compound; space group; system; theory; remark; result; experiment
RbLi5O6; #44; -; MACE-MPA-0 (machine-learned potential); -; formation energy per atom -1.3 eV per atom; -
Rb3La3S3Te2Se; #8; -; r²SCAN; -; ε_s 12; -
In4Si3GeO14; #1; -; HSE; -; maximum phonon frequency at Γ (simulation cell) 1173 1/cm; -
CdNb2O6; #12; -; GGA-PBEsol; -; CBM effective mass 1.41 m0; -
Cl3F; #36; pressure: 4 GPa; HSE06+D3; -; "unit-cell parameter a 6.111 Å; b-axis lattice constant 7.695 Å; cell parameter along the c axis 6.917 Å; volumetric mass density 2.560 g/cm³; mean nearest-neighbour distance 1.823 Å; shortest Cl–neighbor distance in the first coordination shell 1.678 Å"; -
MgP4O8; #2; -; MACE-MPA-0 (machine-learned potential); without LO-TO splitting; ω_max(Γ) 1107 1/cm; -
Hf2N2Te; Immm; -; PET-MAD-S 1.6 (machine-learned potential); without LO-TO splitting; ω_max(Γ) 644 1/cm; -
Al6NP5; #156; -; GGA-PBEsol; doubtful; "average ε_∞ 8.353; zero-frequency electronic refractive index (directional average) 2.890"; -
rutile SnO2; P42/mnm; -0.8% uniaxial strain along [110]; HSE; -; V/N 12 Å^3/atom; unstrained SnO2 (P42/mnm): volume = 11.91 Å³/atom (diffraction)
Ag3Zn; #139; -; HSE; -; "DOS near E_F (about ±0.2 eV) 0.238 states/eV per atom; mean Fermi speed 15.27 10⁵ m/s"; -
CaZnGe; #216; -; PET-MAD-S 1.6 (machine-learned potential); -; V/N 22 Å^3/atom; -
Ba2CrNbSO5; I4mm; -; WC; not the ground state; magnetic moment 0.3 Bohr magnetons per atom; -